Computed values

According to DFT-PBEsol, Sr2SiN2F2 (P-3m1, trigonal) has a polycrystalline shear modulus in the Voigt-Reuss-Hill approximation of 12.75 GPa, a polycrystalline Young's modulus (Hill) of 35.86 GPa, a stiffness matrix element C11 of 89.29 GPa, a stiffness matrix element C12 of 39.08 GPa and a stiffness matrix element C13 of 48.48 GPa.
At the SevenNet-l3i5 (machine-learned potential) level, NaLa2RuO6 (C2/m, monoclinic) (remark: not the ground state) shows a polycrystalline shear modulus in the Voigt-Reuss-Hill approximation of 34.05 GPa, a polycrystalline Young's modulus (Hill) of 90.88 GPa, a polycrystalline Poisson's ratio ν (Hill average) of 0.335, a speed of sound (longitudinal, polycrystalline) of 4.770 km/s, a S-wave velocity of the polycrystalline material of 2.379 km/s and a Θ_D (elastic) of 331.8 K.
At the MACE-MPA-0 (machine-learned potential) level, BaGaPO (P3m1, trigonal) shows a polycrystalline shear modulus in the Voigt-Reuss-Hill approximation of 25.29 GPa, a polycrystalline Young's modulus (Hill) of 65.44 GPa, a stiffness matrix element C11 of 88.76 GPa, a stiffness matrix element C12 of 32.64 GPa, a stiffness matrix element C13 of 38.80 GPa and a stiffness matrix element C33 of 78.07 GPa.
According to PET-MAD-S 1.6 (machine-learned potential), W2Ru6AlGa3 (I4mm, tetragonal) has a polycrystalline shear modulus in the Voigt-Reuss-Hill approximation of 90.72 GPa, a polycrystalline Young's modulus (Hill) of 237.9 GPa, a largest normal-mode wavenumber at the simulation cell's Brillouin-zone center of 328.1 1/cm, a polycrystalline Poisson's ratio ν (Hill average) of 0.311, a speed of sound (longitudinal, polycrystalline) of 5.244 km/s and a S-wave velocity of the polycrystalline material of 2.744 km/s.
According to CHGNet 0.3.0 (machine-learned potential), AlVO4 (F-43m) has a polycrystalline shear modulus in the Voigt-Reuss-Hill approximation of 14.70 GPa, a polycrystalline Young's modulus (Hill) of 41.56 GPa, a stiffness matrix element C11 of 92.31 GPa, a stiffness matrix element C12 of 74.33 GPa, a stiffness matrix element C44 of 20.43 GPa and a polycrystalline Poisson's ratio ν (Hill average) of 0.414.
According to PET-OMat-S+D3(BJ) (machine-learned potential), Zr3S2Se4 (R3, rhombohedral) has a polycrystalline shear modulus in the Voigt-Reuss-Hill approximation of 27.69 GPa, a polycrystalline Young's modulus (Hill) of 67.61 GPa, a stiffness matrix element C11 of 116.8 GPa, a stiffness matrix element C12 of 25.65 GPa, a stiffness matrix element C13 of 12.88 GPa and a stiffness matrix element C33 of 54.83 GPa.
According to DFT-PBEsol, SrInGaSnO6 (R3) has a polycrystalline shear modulus in the Voigt-Reuss-Hill approximation of 56.05 GPa, a polycrystalline Young's modulus (Hill) of 148.9 GPa, a stiffness matrix element C11 of 253.9 GPa, a stiffness matrix element C12 of 130.8 GPa and a stiffness matrix element C13 of 84.15 GPa.
According to SevenNet-0 (machine-learned potential), Ca2ZrPbO6 (R3) has a polycrystalline shear modulus in the Voigt-Reuss-Hill approximation of 53.73 GPa, a polycrystalline Young's modulus (Hill) of 139.9 GPa, a stiffness matrix element C11 of 212.2 GPa, a stiffness matrix element C12 of 103.6 GPa, a stiffness matrix element C13 of 77.91 GPa and a stiffness matrix element C33 of 147.0 GPa.
At the SevenNet-0 (machine-learned potential) level, ZrAuZn4 (P6/mmm, hexagonal) shows a polycrystalline shear modulus in the Voigt-Reuss-Hill approximation of 25.78 GPa, a polycrystalline Young's modulus (Hill) of 71.90 GPa, a stiffness matrix element C11 of 171.8 GPa, a stiffness matrix element C12 of 104.0 GPa, a stiffness matrix element C13 of 77.75 GPa and a stiffness matrix element C33 of 164.3 GPa.
According to SevenNet-l3i5 (machine-learned potential), FeNi2ZnN (P4/mmm, tetragonal) has a polycrystalline shear modulus in the Voigt-Reuss-Hill approximation of 63.71 GPa, a polycrystalline Young's modulus (Hill) of 173.0 GPa, a stiffness matrix element C11 of 325.4 GPa, a stiffness matrix element C12 of 123.3 GPa, a stiffness matrix element C13 of 123.5 GPa and a stiffness matrix element C33 of 447.5 GPa.
According to DFT-PBEsol, YPtNi (Imma) has a polycrystalline shear modulus in the Voigt-Reuss-Hill approximation of 71.88 GPa, a polycrystalline Young's modulus (Hill) of 187.6 GPa, a direction-averaged Drude plasma frequency of 3.178 eV, a direction-averaged resistivity scaling figure of merit (ρ_0λ) of 19.56 10⁻¹⁶ Ω m², a polycrystalline Poisson's ratio ν (Hill average) of 0.305 and a speed of sound (longitudinal, polycrystalline) of 4.720 km/s.
At the DFT-PBEsol level, LiHg2TlSe4 (I-42m) shows a polycrystalline shear modulus in the Voigt-Reuss-Hill approximation of 12.06 GPa, a polycrystalline Young's modulus (Hill) of 32.73 GPa, a stiffness matrix element C11 of 45.65 GPa, a stiffness matrix element C12 of 33.94 GPa, a stiffness matrix element C13 of 33.89 GPa and a stiffness matrix element C33 of 49.89 GPa.
At the PET-OMAD-S (machine-learned potential) level, InGa4As4Sb (R3m, rhombohedral) shows a polycrystalline shear modulus in the Voigt-Reuss-Hill approximation of 28.45 GPa, a polycrystalline Young's modulus (Hill) of 72.94 GPa, a stiffness matrix element C11 of 94.37 GPa, a stiffness matrix element C12 of 36.63 GPa, a stiffness matrix element C13 of 30.91 GPa and a stiffness matrix element C33 of 117.0 GPa.
In the lab, CdGeO3 (phase not stated) shows a longitudinal speed of sound of 4.78 km/s (polycrystal, complex structure, not garnet, bulk density 5.71 g/cm3) and a transverse speed of sound of 2.44 km/s (polycrystal, complex structure, not garnet, bulk density 5.71 g/cm3). At the MACE-MPA-0 (machine-learned potential) level, cadmium metagermanate (CdGeO3) (R-3c, rhombohedral) shows a polycrystalline shear modulus in the Voigt-Reuss-Hill approximation of 78.90 GPa, a polycrystalline Young's modulus (Hill) of 206.1 GPa, a largest normal-mode wavenumber at the simulation cell's Brillouin-zone center of 674.2 1/cm, a polycrystalline Poisson's ratio ν (Hill average) of 0.306, a speed of sound (longitudinal, polycrystalline) of 6.267 km/s and a S-wave velocity of the polycrystalline material of 3.312 km/s.
At the Stillinger-Weber (force field) level, Hg7S4Se3 (R3m) shows a polycrystalline shear modulus in the Voigt-Reuss-Hill approximation of 21.67 GPa, a polycrystalline Young's modulus (Hill) of 58.10 GPa, a stiffness matrix element C11 of 91.56 GPa, a stiffness matrix element C12 of 47.81 GPa, a stiffness matrix element C13 of 43.04 GPa and a stiffness matrix element C33 of 95.37 GPa.
According to MACE-MPA-0 (machine-learned potential), InAl2BAs4 (R3m, rhombohedral) has a polycrystalline shear modulus in the Voigt-Reuss-Hill approximation of 26.91 GPa, a polycrystalline Young's modulus (Hill) of 71.70 GPa, a stiffness matrix element C11 of 113.8 GPa, a stiffness matrix element C12 of 55.95 GPa, a stiffness matrix element C13 of 44.11 GPa and a stiffness matrix element C33 of 126.0 GPa.
According to SevenNet-0 (machine-learned potential), Ta2Ti3Ir (R-3m) has a polycrystalline shear modulus in the Voigt-Reuss-Hill approximation of 31.47 GPa, a polycrystalline Young's modulus (Hill) of 88.65 GPa, a stiffness matrix element C11 of 174.9 GPa, a stiffness matrix element C12 of 126.6 GPa, a stiffness matrix element C13 of 166.6 GPa and a stiffness matrix element C33 of 305.6 GPa.
According to rVV10, Bi3SbTe4S2 (Pm, monoclinic) has a polycrystalline shear modulus in the Voigt-Reuss-Hill approximation of 19.38 GPa, a polycrystalline Young's modulus (Hill) of 48.85 GPa, a largest normal-mode wavenumber at the simulation cell's Brillouin-zone center of 185.9 1/cm, an E_mix (ref. Bi2Te2S and Sb2Te2S, both R-3m) of 1.001 meV per atom and a polycrystalline Poisson's ratio ν (Hill average) of 0.261.
At the MACE-MPA-0 (machine-learned potential) level, Rb2AgInBr4 (P2/m) shows a polycrystalline shear modulus in the Voigt-Reuss-Hill approximation of 5.74 GPa, a polycrystalline Young's modulus (Hill) of 14.78 GPa, a polycrystalline Poisson's ratio ν (Hill average) of 0.289, a speed of sound (longitudinal, polycrystalline) of 2.232 km/s, a S-wave velocity of the polycrystalline material of 1.216 km/s and a Θ_D (elastic) of 120.0 K.
According to MACE-MPA-0 (machine-learned potential), NaPd2H (Fd-3m, cubic) has a polycrystalline shear modulus in the Voigt-Reuss-Hill approximation of 17.86 GPa, a polycrystalline Young's modulus (Hill) of 49.26 GPa, a stiffness matrix element C11 of 86.53 GPa, a stiffness matrix element C12 of 58.35 GPa, a stiffness matrix element C44 of 20.94 GPa and a polycrystalline Poisson's ratio ν (Hill average) of 0.379.
At the MACE-MPA-0 (machine-learned potential) level, Ti4AlSiC2 (P-6m2, hexagonal) shows a polycrystalline shear modulus in the Voigt-Reuss-Hill approximation of 96.86 GPa, a polycrystalline Young's modulus (Hill) of 239.3 GPa, a stiffness matrix element C11 of 296.9 GPa, a stiffness matrix element C12 of 116.7 GPa, a stiffness matrix element C13 of 77.23 GPa and a stiffness matrix element C33 of 237.5 GPa.
At the PET-MAD-S 1.6+D3(BJ) (machine-learned potential) level, Ca4N2HI (R-3m, rhombohedral) shows a polycrystalline shear modulus in the Voigt-Reuss-Hill approximation of 40.50 GPa, a polycrystalline Young's modulus (Hill) of 96.72 GPa, a stiffness matrix element C11 of 135.3 GPa, a stiffness matrix element C12 of 34.64 GPa, a stiffness matrix element C13 of 22.83 GPa and a stiffness matrix element C33 of 69.95 GPa.
At the MACE-MPA-0 (machine-learned potential) level, Pb4Ge3Si3 (Imm2, orthorhombic) shows a polycrystalline shear modulus in the Voigt-Reuss-Hill approximation of 10.34 GPa, a polycrystalline Young's modulus (Hill) of 28.76 GPa, a polycrystalline Poisson's ratio ν (Hill average) of 0.391, a speed of sound (longitudinal, polycrystalline) of 2.988 km/s, a S-wave velocity of the polycrystalline material of 1.265 km/s and a Θ_D (elastic) of 138.5 K.
According to DFT-r2SCAN, MoWCo6 (Cmmm, orthorhombic) (remark: doubtful) has a polycrystalline shear modulus in the Voigt-Reuss-Hill approximation of 131.2 GPa, a polycrystalline Young's modulus (Hill) of 338.4 GPa, a largest normal-mode wavenumber at the simulation cell's Brillouin-zone center of 276.3 1/cm, an E_mix (ref. MoCo3 and WCo3, both I4/mmm) of 0.075 meV per atom, a polycrystalline Poisson's ratio ν (Hill average) of 0.289 and a speed of sound (longitudinal, polycrystalline) of 6.218 km/s.
According to PET-MAD-S 1.6 (machine-learned potential), TaRh2Ga (P4/mmm, tetragonal) has a polycrystalline shear modulus in the Voigt-Reuss-Hill approximation of 91.90 GPa, a polycrystalline Young's modulus (Hill) of 240.0 GPa, a stiffness matrix element C11 of 339.7 GPa, a stiffness matrix element C12 of 113.8 GPa, a stiffness matrix element C13 of 157.7 GPa and a stiffness matrix element C33 of 313.9 GPa.
According to PET-OMAD-S (machine-learned potential), VMoSb4 (Cm) has a polycrystalline shear modulus in the Voigt-Reuss-Hill approximation of 67.62 GPa, a polycrystalline Young's modulus (Hill) of 167.4 GPa, a polycrystalline Poisson's ratio ν (Hill average) of 0.238, a speed of sound (longitudinal, polycrystalline) of 4.797 km/s, a S-wave velocity of the polycrystalline material of 2.813 km/s and a Θ_D (elastic) of 339.1 K.
Experiment gives Pt (Fm-3m) a shear modulus of 61 GPa (polycrystal, 291 K, pure, cast), a Young's modulus of 173 GPa (fcc, 293 K), a C11 of 348.7 GPa (single crystal, 300 K, inelastic X-ray scattering), a C12 of 250.7 GPa (fcc, 298 K), a C44 of 76.5 GPa (fcc) and a Poisson's ratio of 0.39 (298 K). At the PET-OMAD-S (machine-learned potential) level, platinum (Pt) (Fm-3m, cubic) shows a polycrystalline shear modulus in the Voigt-Reuss-Hill approximation of 39.67 GPa, a polycrystalline Young's modulus (Hill) of 113.3 GPa, a stiffness matrix element C11 of 296.9 GPa, a stiffness matrix element C12 of 246.9 GPa, a stiffness matrix element C44 of 54.09 GPa and a polycrystalline Poisson's ratio ν (Hill average) of 0.428.
According to Stillinger-Weber (force field), Hg4S3Te (Pmn21, orthorhombic) has a polycrystalline shear modulus in the Voigt-Reuss-Hill approximation of 21.06 GPa, a polycrystalline Young's modulus (Hill) of 56.63 GPa, a polycrystalline Poisson's ratio ν (Hill average) of 0.345, a speed of sound (longitudinal, polycrystalline) of 3.357 km/s, a S-wave velocity of the polycrystalline material of 1.635 km/s and a Θ_D (elastic) of 182.2 K.
At the DFT-PBEsol level, Ag2ICl (P4/mmm, tetragonal) shows a polycrystalline shear modulus in the Voigt-Reuss-Hill approximation of 11.93 GPa, a polycrystalline Young's modulus (Hill) of 33.19 GPa, a largest normal-mode wavenumber at the simulation cell's Brillouin-zone center of 153.1 1/cm, a polycrystalline Poisson's ratio ν (Hill average) of 0.391, a speed of sound (longitudinal, polycrystalline) of 3.178 km/s and a S-wave velocity of the polycrystalline material of 1.345 km/s.
According to PET-OMat-S (machine-learned potential), NiGa2Se4 (I-42m, tetragonal) has a polycrystalline shear modulus in the Voigt-Reuss-Hill approximation of 14.85 GPa, a polycrystalline Young's modulus (Hill) of 38.51 GPa, a largest normal-mode wavenumber at the simulation cell's Brillouin-zone center of 247.6 1/cm, a polycrystalline Poisson's ratio ν (Hill average) of 0.296, a speed of sound (longitudinal, polycrystalline) of 3.190 km/s and a S-wave velocity of the polycrystalline material of 1.717 km/s.
According to PET-OMAD-S (machine-learned potential), BaRh2Cu (R-3m, rhombohedral) has a polycrystalline shear modulus in the Voigt-Reuss-Hill approximation of 31.28 GPa, a polycrystalline Young's modulus (Hill) of 82.13 GPa, a stiffness matrix element C11 of 195.0 GPa, a stiffness matrix element C12 of 60.28 GPa, a stiffness matrix element C13 of 15.75 GPa and a stiffness matrix element C33 of 119.1 GPa.
At the DFT-r2SCAN level, In3GaN4 (Cm, monoclinic) shows a polycrystalline shear modulus in the Voigt-Reuss-Hill approximation of 65.15 GPa, a polycrystalline Young's modulus (Hill) of 170.6 GPa, a largest normal-mode wavenumber at the simulation cell's Brillouin-zone center of 616.7 1/cm, an E_mix (ref. InN and GaN, both P63mc) of 47.18 meV per atom, a polycrystalline Poisson's ratio ν (Hill average) of 0.309 and an empirically predicted hardness H_V of 9.837 GPa.